Computed values

## ordered Mg$_{0.75}$Zn$_{0.25}$O [Imm2], neutral Cu at an interstitial site (Cu$_\text{i}$), supercell size: 32 atoms, reference: pure elements
PET-OMat-S (machine-learned potential) results
ΔE$_f$: 4.88 eV

## Ir$_3$ZrY$_2$ [P6$_3$/mmc], (10-10) surface, 14.6 Å thick
r2SCAN meta-GGA results
specific surface energy: 1.85 J/m^2

## ordered In$_{0.5}$Ga$_{0.5}$As [P-4m2], (100) surface, 18.7 Å thick
mBEEF results
remark: doubtful: it includes the strain energy of another functional's geometry
specific surface energy: 0.57 J/m^2

## In5Al2Sb7 [Imm2], Si substituting for Sb (site 3 of 4), 1 in 14
HSE06 hybrid DFT results
calculated largest spacing between adjacent energy levels near the Fermi level: 0.658 eV
calculated ε(lowest unoccupied) − ε(highest occupied): 0.000 eV

## CuNa$_2$N [P4/mmm]
GGA-PBEsol results
calculated VBM–CBM gap: 0.00 eV

## In$_3$Zr$_5$ [Fmmm], (110) surface, 5.1 Å thick
PET-OMAD-S (machine-learned potential) results
remark: doubtful
specific surface energy: 1.41 J/m^2

## ordered AgInTe$_{1.75}$Se$_{0.25}$ [P1]
DFT-LDA results
remark: doubtful: it includes the strain energy of another functional's geometry
ΔE$_{mix}$ vs. P21 AgInTe$_2$ and P21 AgInSe$_2$: 2.391 meV atom⁻¹

## InIrHf [P-62m], (10-10) surface, 15.5 Å thick
GGA-PBEsol results
specific surface energy: 2.00 J/m^2

## Cu$_4$PtTi [F-43m], Sc at the Ti position (ScTi), 1/4 substitution
r2SCAN+SOC results
DOS within ~0.4 eV of E$_F$: 0.481 states/eV per atom

## YHOSe [P2$_1$/m], (010) surface, 11.8 Å thick
DFT-LDA results
remark: doubtful: it includes the strain energy of another functional's geometry
specific surface energy: 0.86 J/m^2

## AlZr$_3$S [Cmcm], neutral Al-on-S antisite defect (AlS), supercell size: 30 atoms, reference: pure elements
GGA-PBEsol results
ΔE$_f$: 4.89 eV

## ZrGe (zirconium monogermanide) [Cmcm]
HSEsol+SOC results
calculated VBM–CBM gap: 0.00 eV
observed: ZrGe (Pnma): band gap 0 eV (metallic, no gap)

## Pt$_3$Ti$_2$Hf$_3$ [P6$_3$/mcm], neutral Hf interstitial (Hf$_\text{i}$), 32-site supercell
r2SCAN meta-GGA results
largest host-atom relaxation distance: 2.961 angstrom

## Ti2RuCoSi2 [Pmn21]
PET-OMat-S (machine-learned potential) results
ΔE$_f$: -0.80 eV per atom

## Pt3CuAl2 [P4/mmm], neutral Cu vacancy, 24-atom cell
r2SCAN meta-GGA results
DOS within ~0.4 eV of E$_F$: 0.300 states/eV per atom

## ordered Ba$_{1.5}$Sr$_{0.5}$MgSi$_2$O$_7$ [Cm]
r2SCAN meta-GGA results
volume per atom: 14.9 A^3/atom

## ZnIrSr$_2$ [R3m], (11-20) surface, 10.8 Å thick
r2SCAN+SOC results
electron work function: 2.86 eV

## MoZr$_2$HfC$_4$ [C2/m], (010) surface, 6.4 Å thick
HSE12 results
DOS within ~0.2 eV of E$_F$: 0.205 states/eV per atom

## La2SeSTe4 [Amm2], sheet, 1 layer
HSE06+D3(BJ) results
calculated VBM–CBM gap: 0.00 eV

## VHf$_3$Te$_8$ [R-3m], nanosheet, N = 2 layers
rev-vdW-DF2 results
remark: doubtful
energy of cleavage: 0.26 J/m^2

## ordered Sc$_{0.375}$Ga$_{0.125}$Al$_{0.5}$N [Cm], Ti at the Sc position (TiSc) (site 1 of 3), 1/6 substitution
HSE06 hybrid DFT results
cell parameter a: 20.99 angstrom
b: 3.257 angstrom
c-axis lattice parameter: 5.720 angstrom
avg. dopant–NN distance (4 neighbors): 2.027 angstrom
atomic volume change ΔΩ/Ω$_0$: -0.770 %

## Rh$_5$Hf$_4$Sc [P4/mmm]
r2SCAN meta-GGA results
ΔE$_f$: -0.93 eV per atom

## weberite-type AlZnAg$_2$F$_7$
r2SCAN meta-GGA results
cell parameter a: 7.204 angstrom
b: 10.12 angstrom
c-axis lattice parameter: 7.611 angstrom
observed: a = 7.237, b = 10.14, c = 7.59 Å (powder, on the paper's own axes)

## Ru3Ga2Al [Cmmm], (010) surface, 12.7 Å film
TM results
remark: doubtful: it includes the strain energy of another functional's geometry
specific surface energy: 2.30 J/m^2